First-principles data

compound & symmetry & system & theory & remark & result & measured \\
\hline
ScInO3 & R32 & - & DFT (PBEsol) & - & CBM effective mass 0.35 m0 & - \\
WSSe & P-6m2 & at 3 GPa & DFT (PBE) & - & theoretical electronic band gap 0.39 eV & WSSe (P3m1): optical gap 1.84 eV (film, 1 layer, photoluminescence band centre) \\
HfSi4CGe4 & R3m & - & DFT (PBE) & - & density of electronic states g(E) within roughly 0.2 eV on either side of the Fermi level 0.434 states/eV per atom & - \\
ReSeTe & P-3m1 & - & DFT (PBE) & doubtful: it includes the strain energy of another functional's geometry & formation energy per atom 0.10 eV per atom & - \\
ZnCd3Se4 & P3m1 & +3% shear, axes [11-20] and [1-100] & DFT (PBE) & - & theoretical electronic band gap 0.50 eV & - \\
molybdenum ditelluride & - & two-dimensional crystal & HSE06 hybrid DFT & - & electron affinity χ 3.51 eV & - \\
MgK6Te4 & P63mc & - & PET-MAD-S 1.6 (machine-learned potential) & - & stiffness matrix element C44 8.40 GPa; Voigt-Reuss-Hill Poisson ratio ν_VRH 0.310; polycrystalline longitudinal elastic wave velocity vl 2.938 km/s; polycrystalline transverse sound velocity 1.542 km/s; Debye characteristic temperature from elastic data 149.9 K & - \\
GeTiO4 & P63mc & - & HSE06 hybrid DFT & - & theoretical electronic band gap 6.17 eV & - \\
In4YN5 & I4/m & - & DFT (PBEsol) & - & stiffness matrix element C13 114.2 GPa; stiffness matrix element C33 265.8 GPa; stiffness matrix element C44 113.3 GPa; Voigt-Reuss-Hill Poisson ratio ν_VRH 0.258; polycrystalline longitudinal elastic wave velocity vl 6.217 km/s; polycrystalline transverse sound velocity 3.553 km/s & - \\
AlHf3C2 MAX phase & - & - & r2SCAN meta-GGA & - & formation energy per atom -0.94 eV per atom & - \\
MoW3 & Pm-3n & - & revPBE & - & mean atomic volume 16.5 Å³/atom & - \\
Al2YLaO6 & I-42m & +0.8% uniaxial strain parallel to [100] & WC & - & theoretical smallest direct gap 3.619 eV & - \\
InGaO3 & R-3 & +1% biaxial strain in the (0001) plane & SevenNet-l3i5+D3(BJ) (machine-learned potential) & - & mean atomic volume 11.5 Å³/atom & unstrained InGaO3 (P63/mmc): volume 11.42 Å³/atom (diffraction) \\
Zn2CdMgO4 & P3m1 & -2% uniaxial strain parallel to [1-100] & DFT (PBEsol) & - & CBM effective mass 0.14 m0 & - \\
GaCuSi & P-43m & - & DFT (PBE) & - & theoretical electronic band gap 0.00 eV & - \\
AlGaN2 & P3m1 & -1.5% uniaxial strain parallel to [1-100] & DFT (PBE) & without LO-TO splitting & ω_max(Γ) 702 cm⁻¹ & - \\
silica & P6322 & (11-20) in-plane biaxial strain of +0.75% & HSE06@PBE & - & theoretical smallest direct gap 7.262 eV & unstrained SiO2 (P42/mnm): optical gap 8.75 eV (single crystal, 290 K, optical absorption threshold) \\
Ge2SSe & P21/m & +0.75% uniaxial strain parallel to [010] & rev-vdW-DF2 & - & maximum first-shell Se–neighbour separation r_max 2.594 Å; mean transverse normal strain -0.339 % & - \\
La2ScTiO6 & P4/mmm & at 8 GPa & DFT (PBEsol) & - & theoretical electronic band gap 0.00 eV & - \\
rock-salt mercury sulfide & Fm-3m & input structure in space group R3m & r2SCAN meta-GGA & doubtful: it includes the strain energy of another functional's geometry & ΔE relative to Cmcm -87.15 meV atom⁻¹ & - \\
Hf2S3Se & P3m1 & - & PBE+D3(BJ) & - & theoretical smallest direct gap 1.343 eV & - \\
thallium gallium diselenide & I222 & +3% [010] uniaxial strain, lateral dimensions fixed & DFT (PBE) & - & nearest-neighbor distance averaged over all atoms 2.729 Å; minimum distance from Ga to its nearest neighbors 2.471 Å; maximum first-shell Ga–neighbour separation r_max 4.099 Å & - \\
Ta2O5 & Cmmm & -0.75% uniaxial strain along [010] & DFT (PBEsol) & - & hole effective mass (harmonic mean over directions) 2.148 m0; elastic strain energy 0.712 meV atom⁻¹; σ_uniaxial (tensile > 0) -2.058 GPa & - \\
aluminum arsenate & I-4 & - & GW (G₀W₀@PBE) & - & theoretical electronic band gap 7.67 eV & - \\